DFT results

* BaAuO2 (C2/m): r2SCAN meta-GGA mean atomic volume 18.1 Å³/atom
* Cs2CaMgF6 (Fm-3m): PET-MAD-S 1.6 (machine-learned potential) mean atomic volume 16.3 Å³/atom
* half-Heusler ZrCoBi: GGA-PBEsol mean atomic volume 19.3 Å³/atom
* SbTe5 (P2/m), +1% biaxial strain in the (001) plane: HSE06 hybrid DFT mean atomic volume 32.8 Å³/atom
* ScInN2 (Pmmn): r2SCAN meta-GGA mean atomic volume 12.1 Å³/atom
* ZrSHCl (R3m): DFT-LDA mean atomic volume 16.0 Å³/atom
* BaSrPb2Sb2O (Imm2): r2SCAN meta-GGA mean atomic volume 30.8 Å³/atom
* CsVSe3 (C2221): HSE06 hybrid DFT mean atomic volume 29.5 Å³/atom
* Cd2SeTe (P3m1): GGA-PBEsol mean atomic volume 31.1 Å³/atom
* Al6As5Sb (P3m1), -3% biaxial strain in the (0001) plane: r2SCAN meta-GGA mean atomic volume 22.8 Å³/atom
* RhAsTe (Pmn21): PET-OMAD-S (machine-learned potential) mean atomic volume 20.3 Å³/atom
* TaPd (P4/mmm): GGA-PBEsol mean atomic volume 15.8 Å³/atom
* LaCuC2 (Cmcm): PET-OMat-S (machine-learned potential) mean atomic volume 14.0 Å³/atom
* HfTa4Mo (P-1): HSE06 hybrid DFT mean atomic volume 18.3 Å³/atom
* ZrRhCuSi2 (I-4m2): BEEF-vdW mean atomic volume 15.0 Å³/atom
* alpha-lithium oxide, +1.5% [111] uniaxial strain: GGA-PBEsol mean atomic volume 8.1 Å³/atom; vs observed: unstrained Li2O (Fm-3m): volume = 8.19 Å³/atom (diffraction)
* LaHg3Si (Fmm2): SOGGA mean atomic volume 22.5 Å³/atom
* SrMgAl4 (P6/mmm), -2% [11-20] uniaxial strain: rVV10 (remark: doubtful: the k-mesh, or the interpolation on it, may be too coarse) mean atomic volume 22.5 Å³/atom
* InSnF5 (Immm), (001) plane strained biaxially by -1.5%: SevenNet-0 (machine-learned potential) mean atomic volume 20.4 Å³/atom
* NbAu (P21/m): r2SCAN meta-GGA mean atomic volume 17.7 Å³/atom
* cubic perovskite strontium ferrate(IV), +3% [001] uniaxial strain: TM mean atomic volume 11.3 Å³/atom
* Cs2GeCl6 (Fm-3m): r²SCAN+D3(BJ)-ATM mean atomic volume 29.8 Å³/atom; vs observed: volume = 29.56 Å³/atom (diffraction)
* CaCuCN (P4/nmm): SCAN mean atomic volume 11.5 Å³/atom
* ScGe2InSe5 (P3m1): rev-vdW-DF2 mean atomic volume 24.3 Å³/atom
* Ba2IrZnO6 (Fm-3m), (001) plane strained biaxially by +2%: HSE06 hybrid DFT (remark: not the ground state) mean atomic volume 13.5 Å³/atom
* BaSr3SnGe3 (Pmm2): vdW-DF-cx mean atomic volume 31.0 Å³/atom
* Ba3Cd2Sb4 (C2/m): HSE06 hybrid DFT mean atomic volume 35.3 Å³/atom; vs observed: volume = 34.31 Å³/atom (120 K, diffraction)
* LiZn2GaO4 (I-42m): SevenNet-l3i5 (machine-learned potential) mean atomic volume 11.8 Å³/atom
* beta-silicon carbide: GAM mean atomic volume 10.2 Å³/atom; vs observed: volume = 10.35 Å³/atom (diffraction)
* Au3SF2 (Immm): r²SCAN-L mean atomic volume 17.3 Å³/atom
* Li2HfN2 (P-3m1): HSE06 hybrid DFT mean atomic volume 9.8 Å³/atom
* HfTiNbSn (P4mm): MACE-MPA-0 (machine-learned potential) mean atomic volume 19.6 Å³/atom